tetragonal Al6MnCa (space group No. 123) by r²SCAN (remark: doubtful; without LO-TO splitting) -> highest zone-center phonon 385 cm⁻¹
orthorhombic carbon disulfide (CS2) (space group No. 62) by r2SCAN+D3(BJ) (remark: without LO-TO splitting) -> highest zone-center phonon 1567 cm⁻¹; vs experimental value: CS2 (Cmce): highest zone-centre phonon = 1530 cm⁻¹ (ATR infrared)
Rb3Nb2S11 (space group C2/c) by PBEsol (remark: without LO-TO splitting) -> highest zone-center phonon 519 cm⁻¹
tetragonal InAlCuAgSe4 (space group No. 82) by MACE-MPA-0 (machine-learned potential) (remark: without LO-TO splitting) -> highest zone-center phonon 331 cm⁻¹
tetragonal ZnMgBa2N (space group No. 123) by SevenNet-l3i5 (machine-learned potential) (remark: without LO-TO splitting) -> highest zone-center phonon 574 cm⁻¹
tetragonal Ru2BaAsP (space group No. 107) by PBEsol (remark: without LO-TO splitting) -> highest zone-center phonon 372 cm⁻¹
trigonal In2Ag2MgSr (space group No. 164) by HSE06 (remark: without LO-TO splitting) -> highest zone-center phonon 178 cm⁻¹
trigonal NiRh2Ru7 (space group No. 156) by PBEsol (remark: without LO-TO splitting) -> highest zone-center phonon 275 cm⁻¹
rhombohedral Cu7W6 (space group No. 166) by PBEsol (remark: without LO-TO splitting) -> highest zone-center phonon 369 cm⁻¹
MnSiN2 (space group P63/mmc) by HISS (remark: not the ground state; without LO-TO splitting) -> highest zone-center phonon 1039 cm⁻¹
Ca2MoO5 (space group I4mm) by MACE-MPA-0+D3(BJ) (machine-learned potential) (remark: without LO-TO splitting) -> highest zone-center phonon 851 cm⁻¹
Mg2VO3 (space group P-3m1) by PET-OMat-S (machine-learned potential) (remark: doubtful: it relaxed to a cell whose proportions differ from the given one's by over 8%; without LO-TO splitting) -> highest zone-center phonon 590 cm⁻¹
triclinic Cd2ZnC10N4O8H14Cl4 (space group No. 2) by PBEsol (remark: without LO-TO splitting) -> highest zone-center phonon 3333 cm⁻¹
orthorhombic Pb3CoMn2 (space group No. 65) by PET-OMat-S (machine-learned potential) (remark: without LO-TO splitting) -> highest zone-center phonon 214 cm⁻¹
Cd3Cu3TeS3Se2 (space group Cm) by SevenNet-l3i5 (machine-learned potential) (remark: without LO-TO splitting) -> highest zone-center phonon 299 cm⁻¹
cooperite (platinum(II) sulfide), +1.5% equibiaxial strain in (001), other strain components zero by PBEsol (remark: without LO-TO splitting) -> highest zone-center phonon 460 cm⁻¹